Calculated properties

SevenNet-0 (machine-learned potential) run on beta-FeB finished: mean atomic volume = 8.5 Å^3/atom; vs experiment: volume = 8.23 Å³/atom (300 K, diffraction)
r²SCAN run on Pb4Zr2Sb2O13 (Imm2, No. 44), at 3 GPa finished: mean atomic volume = 14.3 Å^3/atom
GGA-PBEsol run on CSi7 (R3, No. 146), +0.8% biaxial strain in the (0001) plane finished: mean atomic volume = 15.7 Å^3/atom
PET-OMAD-S (machine-learned potential) run on CsSrBr3 (Pnma), -0.75% uniaxial strain along [010] finished: mean atomic volume = 39.3 Å^3/atom
GGA-PBE run on Ta2O5 (Pmmn, No. 59) finished: mean atomic volume = 13.9 Å^3/atom; vs experiment: Ta2O5 (Pmmm): volume = 12.73 Å³/atom (diffraction)
GGA-PBE run on Lu4Co2Ni11B4 (Cmmm, No. 65) finished: mean atomic volume = 13.0 Å^3/atom
GGA-PBEsol run on Ni2Ge (P63/mmc) finished: mean atomic volume = 11.4 Å^3/atom
GGA-PBE run on BaPtGe (P-6m2, No. 187) finished: mean atomic volume = 27.0 Å^3/atom; vs experiment: BaPtGe (P213): volume = 25.59 Å³/atom (diffraction)
GGA-PBEsol run on SrMnSbF (P4/nmm, No. 129), +3% uniaxial strain along [001] finished: mean atomic volume = 21.0 Å^3/atom
GGA-PBEsol run on WTiO4 (Cmmm), -1% biaxial strain in the (100) plane finished: mean atomic volume = 10.5 Å^3/atom
GGA-PBEsol run on K3LiO2 (Pn-3m), at 4 GPa finished: mean atomic volume = 17.2 Å^3/atom
MACE-MPA-0 (machine-learned potential) run on Y2Sc3N5 (C2/m, No. 12), +0.8% uniaxial strain along [100] finished: mean atomic volume = 13.0 Å^3/atom